First-principles data

At the HSE06@PBE level, a freestanding sheet of ordered Hf$_{0.4}$Zr$_{0.6}$S$_2$ (-1.2% biaxial strain in its plane) shows an ionisation energy of 6.9 eV.

According to DFT-PBEsol, a sheet of Cd4S2SeTe has a ⟨d$_{NN}$⟩ of 2.678 Å, a thickness excluding van der Waals radii of 3.449 Å, a lattice constant a of 3.841 Å, a length of lattice vector b of 7.641 Å and a mean distance between the Cd site and its first-shell neighbors of 2.702 Å.

At the DFT (LDA) level, PtPdSe2S2 (space group P21/c) (-0.8% biaxial strain in the (001) plane) shows a reciprocal of the direction-averaged inverse hole effective mass of 0.607 m_0.

At the SCAN level, Ga$_3$Al$_3$As$_2$Sb$_4$ (space group Cm, No. 8) (remark: doubtful: the gap is so narrow that the bands may be crossed or inverted) shows a calculated E$_g$^dir of 0.133 eV.

At the CHGNet 0.3.0 (machine-learned potential) level, CePtSi2 (space group Cmcm) (+0.5% biaxial strain in the (100) plane) shows a volume of 19 Å³/atom. Experimentally, unstrained CePtSi2 (Cmcm) has a volume of 18.99 Å³/atom (diffraction).

At the DFT-PBEsol level, Sc$_3$In$_3$AlN$_7$ (space group Cm, No. 8) (+3% biaxial strain in the (001) plane) (remark: doubtful) shows a reciprocal of the direction-averaged inverse hole effective mass of 0.782 m_0.

According to MACE-MPA-0 (machine-learned potential), RuRh$_2$Co$_3$ (space group P3m1, No. 156) has a bulk modulus B of 239 GPa.

According to DFT-PBE, NbTiCN (space group R3m) has a DOS near E$_F$ (about ±0.2 eV) of 0.339 states/eV per atom and an average v$_F$ of 6.373 10⁵ m/s.

At the PET-MAD-S 1.6 (machine-learned potential) level, Ti$_3$Nb$_2$N$_5$ (space group Immm, No. 71) (+2% biaxial strain in the (001) plane) shows a volume of 10 Å³/atom.

At the GFN1-xTB (tight binding) level, Ti$_9$Nb (space group P$\bar{6}$m2, No. 187) (+3% uniaxial strain along [0001]) shows a volume of 17 Å³/atom.

At the DFT-r2SCAN level, Tl$_2$As$_2$SnS$_6$ (space group P$\bar{3}$, No. 147) (+2.4% biaxial strain in the (0001) plane) shows a lattice constant a of 6.876 Å, a cell length c of 7.195 Å, a crystallographic density D$_x$ of 4.902 g cm⁻³, a ⟨d$_{NN}$⟩ of 2.481 Å, a shortest S–X distance (X in the first shell) of 2.266 Å and a distance from sulfur to the furthest atom in its first coordination sphere of 2.266 Å. In experiments on unstrained Tl2As2SnS6 (P-3), a = 6.706 Å (single crystal, 293 K, single-crystal X-ray diffraction). In experiments on unstrained Tl2As2SnS6 (erniggliite, P-3), the density is 5.24 g/cm³ (X-ray density).

At the DFT (LDA) level, EuB$_6$ (space group Pm$\bar{3}$m, No. 221) shows a largest single-site spin moment (m$_{max}$) of 6.865 μ_B.

According to DFT-PBEsol, Na$_2$LaYO$_4$ (space group C2/m, No. 12) (-3% uniaxial strain along [100]) has a calculated energy band gap of 4.0 eV.

At the DFT-PBE level, La$_4$CoIn (space group F$\bar{4}$3m, No. 216) shows a largest single-site spin moment (m$_{max}$) of 0.000 μ_B.

According to DFT-PBE, GeSe (space group P6$_3$/mmc, No. 194) has a DOS near E$_F$ (about ±0.2 eV) of 0.146 states/eV per atom.

According to PET-OMat-S (machine-learned potential), MnPtGe (space group P6$_3$/mmc, No. 194) has a modulus of rigidity (Hill average) of 30.68 GPa, a Young's modulus (Voigt–Reuss–Hill average) of 84.10 GPa, an elastic stiffness c11 of 202.0 GPa, an elastic stiffness c12 of 136.2 GPa, an elastic stiffness c13 of 69.02 GPa and an elastic stiffness c33 of 110.4 GPa.